Volume, by material and method

C12H18N4O6U (P-1)
- calculated, r2SCAN+rVV10: 9.44 Å³/atom
- measured: 9.92 Å³/atom (173 K, diffraction)

zinc-blende AlAs (F-43m)
- calculated, PBE0: 22.92 Å³/atom
- calculated, DFT (LDA): 22.38 Å³/atom
- calculated, hybrid DFT (HSE06): 22.96 Å³/atom
- measured: 22.67 Å³/atom (diffraction)

TbPtSi (Pnma)
- calculated, DFT (PBE): 18.96 Å³/atom
- calculated, DFT (r2SCAN): 18.71 Å³/atom
- measured: 18.48 Å³/atom (diffraction)

TbAu3Al7 (R-3c)
- calculated, DFT (r2SCAN): 17.85 Å³/atom
- measured: 17.75 Å³/atom (diffraction)

TiBr4 (Pa-3)
- calculated, DFT (PBE): 48.69 Å³/atom
- calculated, PBE0: 47.63 Å³/atom
- calculated, hybrid DFT (HSE06): 46.74 Å³/atom
- measured: 35.67 Å³/atom (diffraction)

cubic double perovskite Ba2BiSbO6
- calculated, DFT (r2SCAN): 15.8 Å³/atom
- calculated, SevenNet-0 (machine-learned potential): 16.3 Å³/atom
- calculated, hybrid DFT (HSE06): 15.69 Å³/atom
- measured: 15.79 Å³/atom (diffraction)

K2MoS4 (Pnma)
- calculated, r2SCAN+rVV10: 27.29 Å³/atom
- calculated, DFT (r2SCAN): 28.39 Å³/atom
- measured: 27.52 Å³/atom (153 K, diffraction)

Na3WO4Cl (P4/nmm)
- calculated, DFT (PBEsol): 16.6 Å³/atom
- calculated, PBE0: 16.83 Å³/atom
- calculated, DFT (LDA): 15.5 Å³/atom
- measured: 16.83 Å³/atom (293 K, diffraction)